RbKAuAs (P2_1/m, no. 11), -0.75% (010) biaxial strain by r²SCAN (remark: without LO-TO splitting) → highest-frequency Γ mode without LO–TO splitting 209 1/cm
SrCa2Ag (P4mm) by r2SCAN+SOC → mean atomic volume 36.4 A^3/atom
Sr2Pd3 (Immm, no. 71) by HISS → calculated band gap E_g 0.00 eV
Sr4P2HBr (R-3m, no. 166) by r²SCAN (remark: without LO-TO splitting) → highest-frequency Γ mode without LO–TO splitting 652 1/cm
Mo7Rh (P4/mmm) by HSE06 → calculated band gap E_g 0.00 eV
AgBi3O6 (P2/m, no. 10) by HSE06 (remark: doubtful) → directional harmonic mean hole mass ⟨1/m_h*⟩⁻¹ 3.688 m₀
strontium pyrotantalate (Cmcm, no. 63) by SevenNet-l3i5+D3(BJ) (machine-learned potential) → mean atomic volume 14.2 A^3/atom; vs experimental value: Sr2Ta2O7 (Cmc21): volume = 13.84 Å³/atom (diffraction)
ScNaTe2 (P-421m), on the lattice of ScAgTe2 by PBEsol → softest optical mode frequency at q = 0 (negative if unstable) -71.03 1/cm
Cs4Sn4Br5Cl7 (Pm) by PBEsol → directional harmonic mean hole mass ⟨1/m_h*⟩⁻¹ 2.039 m₀, maximum phonon frequency at Γ (simulation cell) 257.4 1/cm
Sc6WO12 (R-3) by WC → calculated band gap E_g 3.31 eV
MgZn3Sn4As8 (P1, no. 1) by r²SCAN → formation energy -0.29 eV/atom
In5GaP5As (P3m1, no. 156) by r2SCAN+SOC → calculated band gap E_g 0.44 eV
monoclinic arsenic telluride, +2% equibiaxial strain in (001), other strain components zero by HSE06+D3 → softest optical mode frequency at q = 0 (negative if unstable) 35.61 1/cm
InGeTe2 (R-3m), -1.5% biaxial strain in the (0001) plane by HSE06 (remark: doubtful) → E_strained − E_unstrained 3.147 meV per atom
LiZn2ScO4 (I-42m, no. 121) by MACE-MPA-0 (machine-learned potential) → formation energy -2.27 eV/atom
Sn6Si3Ge (R3m), -1% uniaxial strain along [11-20] by MACE-MPA-0 (machine-learned potential) → E_strained − E_unstrained 0.443 meV per atom, σ_uniaxial (tensile > 0) -0.486 GPa